Calculations on germanium at the aluminum position (next to 5 Al and 1 As) in rhombohedral Al6As (space group R-3m) (8.33% Ge-doped) with DFT (r2SCAN) yield a unit-cell edge length a of 8.172 Å, a c-axis lattice parameter of 18.19 Å, an average nearest-neighbor distance at the 6-coordinate dopant site of 2.610 Å and a volume change per atom of 0.882 %.
Calculations on orthorhombic Ta3N5 with DFT-PBEsol yield a unit-cell edge length a of 3.881 Å, a length of lattice vector b of 10.21 Å, a c-axis lattice parameter of 10.24 Å, a ρ of 10.03 g/cc, a mean NN distance of 1.994 Å and a smallest interatomic separation of 1.949 Å. As measured, it has a = 3.886, b = 10.212, c = 10.262 Å (diffraction, on the paper's own axes) and a density of 9.85 g/cm³.
Calculations on tetragonal AgCu2AuSn2 (space group I4mm) with DFT-PBE yield a unit-cell edge length a of 4.205 Å, a c-axis lattice parameter of 12.82 Å, a ρ of 9.804 g/cc, a mean NN distance of 2.727 Å and a smallest interatomic separation of 2.685 Å.
Calculations on aluminum at the cadmium position (site 3 of 5) in monoclinic Cd5SeTe4 (space group Cm) (1-in-15 replacement) with DFT-PBEsol yield a unit-cell edge length a of 7.893 Å, a length of lattice vector b of 4.549 Å, a c-axis lattice parameter of 18.59 Å, an average nearest-neighbor distance at the 4-coordinate dopant site of 2.660 Å and a volume change per atom of -0.088 %.
Calculations on trigonal MgCdS2 (space group P3m1) with DFT-PBE yield a unit-cell edge length a of 4.123 Å and a c-axis lattice parameter of 6.674 Å.
With DFT-PBE, we obtain for selenium at the sulfur position in spinel Co3S4 (6.25% Se-doped) a unit-cell edge length a of 9.323 Å, an average nearest-neighbor distance at the 4-coordinate dopant site of 2.344 Å and a volume change per atom of 0.996 %.
With DFT-PBE, we obtain for orthorhombic TaW (space group Cmmm) a unit-cell edge length a of 3.239 Å, a length of lattice vector b of 4.613 Å, a c-axis lattice parameter of 4.557 Å, a ρ of 17.79 g/cc, a mean NN distance of 2.795 Å and a smallest interatomic separation of 2.795 Å.
With DFT-PBEsol, we obtain for marcasite-type RuAs2 a unit-cell edge length a of 5.433 Å, a length of lattice vector b of 6.171 Å, a c-axis lattice parameter of 2.966 Å, a ρ of 8.381 g/cc, a mean NN distance of 2.434 Å and a smallest interatomic separation of 2.434 Å. As measured, it has a = 5.428, b = 6.183, c = 2.969 Å (diffraction, on the paper's own axes) and a density of 8.364 g/cm³ (loellingite, 298 K).
Calculations on half-Heusler TiNiSi with DFT-PBEsol yield a unit-cell edge length a of 5.517 Å, a ρ of 5.327 g/cc, a mean NN distance of 2.389 Å and an avg. distance from Si to its 4 NNs of 2.389 Å.
With DFT-PBE, we obtain for chromium at the aluminum position in B2 NiAl (1-in-16 replacement) a unit-cell edge length a of 2.895 Å, an average nearest-neighbor distance at the 8-coordinate dopant site of 2.529 Å and a volume change per atom of 0.198 %.
Calculations on hexagonal CaCu5 (space group P6/mmm) with DFT-PBEsol yield a unit-cell edge length a of 5.008 Å and a c-axis lattice parameter of 4.015 Å. Measurements on CaCu5 (P6/mmm) find a = 5.1, c = 4.1 Å (CaCu5 type).
Calculations on silicon at the antimony position (next to 3 Ga and 1 In) in trigonal GaInSb2 (space group P3m1) (5.56% Si-doped) with DFT-PBE yield a unit-cell edge length a of 4.491 Å, a c-axis lattice parameter of 7.436 Å, an average nearest-neighbor distance at the 4-coordinate dopant site of 2.539 Å and a volume change per atom of -1.562 %.
With DFT (r2SCAN), we obtain for trigonal Al3NPAs (space group P3m1) a unit-cell edge length a of 3.661 Å, a c-axis lattice parameter of 9.079 Å, a ρ of 3.165 g/cc, a mean NN distance of 2.147 Å and a smallest interatomic separation of 1.885 Å.
Calculations on Se substituting for Cl in YOCl (space group P4/nmm) (under -1.5% of biaxial strain in the (001) plane, 1 in 8) with DFT-PBEsol yield a unit-cell edge length a of 3.806 Å, a c-axis lattice parameter of 6.878 Å, an average nearest-neighbor distance at the 18-coordinate dopant site of 3.311 Å and a volume change per atom of 2.239 %.
Calculations on Si substituting for Ga (site 1 of 2) in InGa2Al2As5 (space group R3m) (16.7% Si) with DFT (LDA) yield a unit-cell edge length a of 4.052 Å, a c-axis lattice parameter of 49.32 Å, an average nearest-neighbor distance at the 4-coordinate dopant site of 2.407 Å and a volume change per atom of 0.149 %.
With DFT-PBEsol, we obtain for nickel at the cobalt position in orthorhombic CoB (space group Pnma) (1-in-16 replacement) a unit-cell edge length a of 5.125 Å, a length of lattice vector b of 3.037 Å, a c-axis lattice parameter of 3.876 Å, an average nearest-neighbor distance at the 7-coordinate dopant site of 2.119 Å and a volume change per atom of 0.295 %.
With DFT-PBEsol, we obtain for nitrogen at the oxygen position (next to 1 Mg and 3 Mo) in hexagonal Mg2Mo3O8 (space group P63mc) (1-in-16 replacement) (remark: doubtful: the cell's symmetry or starting geometry may have kept it from a lower structure) a unit-cell edge length a of 5.779 Å, a c-axis lattice parameter of 10.29 Å, an average nearest-neighbor distance at the 4-coordinate dopant site of 2.011 Å and a volume change per atom of 0.848 %.
With DFT (r2SCAN), we obtain for silicon at the arsenic position (site 2 of 4) in monoclinic In5AlP2As4 (space group Pm) (1-in-8 replacement) a unit-cell edge length a of 7.329 Å, a length of lattice vector b of 4.162 Å, a c-axis lattice parameter of 10.40 Å, an average nearest-neighbor distance at the 4-coordinate dopant site of 2.563 Å and a volume change per atom of -0.273 %.
With PBE+D3(BJ), we obtain for gold at the cadmium position in trigonal PbCdI4 (space group P3m1) (1-in-4 replacement) a unit-cell edge length a of 4.359 Å, a c-axis lattice parameter of 13.90 Å, an average nearest-neighbor distance at the 6-coordinate dopant site of 3.017 Å and a volume change per atom of -0.147 %.
Calculations on orthorhombic CdZnGeO4 (space group Pmc21) with DFT-PBEsol yield a unit-cell edge length a of 2.966 Å, a length of lattice vector b of 5.259 Å, a c-axis lattice parameter of 9.567 Å, a ρ of 6.999 g/cc, a mean NN distance of 1.981 Å and an avg. distance from Zn to its 6 NNs of 2.165 Å.
With DFT (r2SCAN), we obtain for xenotime-type LuAsO4 a unit-cell edge length a of 6.958 Å and a c-axis lattice parameter of 6.234 Å. As measured, it has a = 6.949, c = 6.227 Å (zircon).
Calculations on WMoSe4 (space group Pmma) with PBE+D3(BJ) yield a unit-cell edge length a of 12.74 Å, a length of lattice vector b of 3.277 Å, a c-axis lattice parameter of 5.677 Å, a ρ of 8.346 g/cc, a mean NN distance of 2.529 Å and an average interlayer distance d of 6.370 Å.
With rev-vdW-DF2, we obtain for Ge2Sb4Se3Te5 (space group Pm) a unit-cell edge length a of 7.234 Å, a length of lattice vector b of 4.194 Å and a c-axis lattice parameter of 13.72 Å.
Calculations on As substituting for Te in InAlCTe (space group R3m) (25% As) with DFT-PBEsol yield a unit-cell edge length a of 3.817 Å, a c-axis lattice parameter of 20.23 Å, an average nearest-neighbor distance at the 3-coordinate dopant site of 2.442 Å and a volume change per atom of -3.720 %.